Simulation summary

DFT-HSE06 predicts that the (10-11) surface of Sr3ZnTa2O9 (P-3m1) (ending in half a plane of ZnO2 over SrO, from the bulk band edges) has an IP of 6.75 eV.
DFT-r2SCAN predicts that the (101̄2) face of Zn₂SrP₂ (P3̄m1) (outermost layer P, subsurface Zn, from the bulk band edges) has an IP of 4.30 eV. In the lab, Zn2SrP2 (P-3m1) shows an ionisation energy of 5 eV (powder, photoelectron yield spectroscopy).
DFT-r2SCAN predicts that the (1 1 0) face of GaHg₂CuS₄ (I4̄) (outermost layer half a plane of CuHg, subsurface S, from the bulk band edges) has an IP of 5.99 eV.
DFT-HSE06 predicts that the (1 0 0) face of ordered Ga₀.₅Al₁.₅O₃ (P1̄) (outermost layer 2 O, subsurface 2 Al, from the bulk band edges) has an IP of 9.19 eV.
DFT-r2SCAN predicts that the (1 0 0) face of cubic perovskite HgCsF₃ (outermost layer HgF₂, subsurface CsF, from the bulk band edges) has an IP of 6.13 eV.
DFT-HSE06 gives the (1 0 0) face of InBiSr₂Se₅ (Cmc2₁) (outermost layer InBiSr2Se5, subsurface InBiSr2Se5, from the bulk band edges) an IP of 5.23 eV.
DFT-HSE06 gives the (0 0 1) face of ordered inverse spinel dimagnesium titanate (outermost layer half a plane of Mg, subsurface O, from the bulk band edges) an IP of 7.27 eV.
DFT-r2SCAN gives the (0001) surface of K3HoV2O8 (P-3m1) (ending in half a plane of K over O, from the bulk band edges) (remark: 4f levels left out) an IP of 6.40 eV.
DFT-HSE06 predicts that the (1 0 0) face of C₄H₆O₇Sr (P2₁) (outermost layer O, subsurface half a plane of H and H, from the bulk band edges) has an IP of 7.78 eV.
DFT-HSE06 gives the (0 1 1) face of TmCsSiS₄ (P2₁2₁2₁) (outermost layer S (out of 3 S), subsurface half a plane of Tm, S, Si, 2 S (out of 3 S) and Cs, from the bulk band edges) (remark: 4f levels left out) an IP of 6.43 eV.
DFT-HSE06 gives the (10-1) surface of C30H28Co2N6O10 (P-1) (ending in H (out of CH2) over 3 H (out of C2H3O), C2H2 (out of C3H3), C, 2 N (out of CoHN2), 2 C (out of C2O), CO (out of CNO), 2 H, C (out of CH), H, H, O, H, CH, half a plane of H, CN (out of CNO), C2O, CoHN2, C, C3H2 (out of C3H3) and C2H3O, from the bulk band edges) an IP of 5.37 eV.
DFT-HSE06 gives the (010) surface of BaBi2B4O10 (P21/c) (ending in O (out of BaBO2) over half a plane of O, O, BaBO (out of BaBO2) and B, from the bulk band edges) an IP of 7.52 eV.
r²SCAN+U gives the (1 0 0) face of FeTi₂O₁₀P₂ (P2₁/c) (outermost layer half a plane of Fe, subsurface O, from the bulk band edges) an IP of 6.55 eV.
DFT-HSE06 gives the (101) surface of scheelite-type KTcO4 (I41/a) (ending in O over O, Tc and O, from the bulk band edges) an IP of 9.80 eV.
DFT-r2SCAN predicts that the (010) surface of LaP5 (P21/m) (ending in 2 P over P, from the bulk band edges) has an IP of 4.93 eV.
r²SCAN+U predicts that the (001) surface of Y2NiAlO6 (P21/c) (ending in half a plane of O over Y2O2, from the bulk band edges) has an IP of 6.30 eV.
DFT-HSE06 gives the (1 0 1̄) face of double perovskite GdSr₂SbO₆ (outermost layer O, subsurface O and O, from the bulk band edges) an IP of 6.86 eV.
DFT-r2SCAN predicts that the (0 0 1) face of ordered Mg₀.₂₅Zn₀.₇₅S (Pm) (outermost layer ZnS, subsurface ZnS and MgS, from the bulk band edges) has an IP of 6.45 eV.
r²SCAN+rVV10 gives the (101̄0) face of Ca₂BaTe₃ (P3̄m1) (outermost layer Ca (out of CaTe), subsurface Te (out of CaTe) and BaTe, from the bulk band edges) an IP of 3.44 eV.
DFT-r2SCAN gives the (1 0 0) face of Ti₂SrO₅ (C2) (outermost layer O, subsurface Sr, from the bulk band edges) an IP of 6.69 eV.
r²SCAN+rVV10 predicts that the (1 0 5) face of Al₂InAg₃Se₆ (I4̄) (outermost layer Ag, subsurface Se and Ag, from the bulk band edges) has an IP of 5.80 eV.
r²SCAN+rVV10 gives the (101) surface of Cd2SnSiAs4 (I-4) (ending in Cd over As and Sn, from the bulk band edges) an IP of 4.95 eV.
DFT-r2SCAN predicts that the (1 0 0) face of V₃Ga₂MgO₈ (C2/m) (outermost layer Ga, subsurface MgVO₄, from the bulk band edges) has an IP of 4.27 eV.
r²SCAN+U gives the (1 0 0) face of NiZnP₄O₁₂ (C2/c) (outermost layer O, subsurface O and O, from the bulk band edges) an IP of 9.16 eV.
DFT-HSE06 predicts that the (0 1 0) face of ordered CdTe₀.₂₅Se₀.₇₅ (Pmm2) (outermost layer CdSe, subsurface CdTe, from the bulk band edges) has an IP of 5.85 eV.
DFT-r2SCAN predicts that the (1 0 0) face of AuCuF₄ (P1̄) (outermost layer half a plane of Cu, subsurface F, from the bulk band edges) has an IP of 6.94 eV.
DFT-HSE06 gives the (100) surface of BiF5 (I4/m) (ending in F over F, from the bulk band edges) an IP of 12.20 eV.
DFT-r2SCAN gives the (0 0 1) face of IrCa₃O₆ (P2₁/c) (outermost layer O, subsurface 2 Ca, from the bulk band edges) an IP of 4.55 eV.
DFT-r2SCAN predicts that the (0 1 0) face of Ga₂Ge₂O₇ (C2/m) (outermost layer Ga, subsurface 2 O, from the bulk band edges) has an IP of 8.64 eV.
DFT-r2SCAN gives the (1 1 1) face of BiInO₃ (bismuth indate) (C2/c) (outermost layer half a plane of O, subsurface Bi, from the bulk band edges) an IP of 6.17 eV.
r²SCAN+rVV10 predicts that the (1 1 0) face of CdSb₂ (Pna2₁) (outermost layer Cd, subsurface CdSb₂, from the bulk band edges) has an IP of 4.44 eV.
DFT-HSE06 predicts that the (0 0 1) face of CsCoCl₃·2H₂O (Pcca) (outermost layer 2 H, subsurface 2 Cl, from the bulk band edges) has an IP of 6.76 eV.